Computed values

ordered Mg₀.₅Zn₁.₅Cu (P6/mmm, no. 191)
functional: HSE06 hybrid DFT
calculated band gap: 0.0 eV

ordered In₀.₅Al₁.₅NP (P3m1, no. 156), constrained to the GaAl₃N₂P₂ lattice
functional: DFT-LDA
calculated band gap: 0.0 eV

zinc cyanamide (ZnCN₂) (I4̄2d, no. 122), at 6 GPa
functional: r2SCANh
calculated band gap: 4.9 eV
lab value: ZnCN2 (I-42d) at ambient pressure: band gap 4.32 eV (indirect gap)

Hg₃Be₃Se₄Te₂ (P3m1, no. 156)
functional: DFT-LDA
calculated band gap: 0.0 eV

Ta3MoN2 (P3m1)
functional: r2SCAN meta-GGA
calculated band gap: 0.0 eV

ordered Ga₀.₄Al₀.₆P (Imm2, no. 44), constrained to the Ga₂Al₃As₅ lattice
functional: HSE06 hybrid DFT
calculated band gap: 2.5 eV

WSi (P4/nmm, no. 129)
functional: sX-LDA
calculated band gap: 0.0 eV

L-Mg₂NF, at 20 GPa
functional: DSH
calculated band gap: 5.4 eV

Y₁₀CuAu (I4/mmm, no. 139)
functional: HSE06 hybrid DFT
calculated band gap: 0.0 eV

Gd₆Ga₂CO (Fm3̄m, no. 225)
functional: LDA+U
calculated band gap: 0.0 eV

ZnSn (Pm3̄m, no. 221)
functional: r2SCAN meta-GGA
calculated band gap: 0.0 eV

ordered SrBr₀.₂₅Cl₀.₇₅I (P1, no. 1)
functional: HSE06 hybrid DFT
calculated band gap: 5.2 eV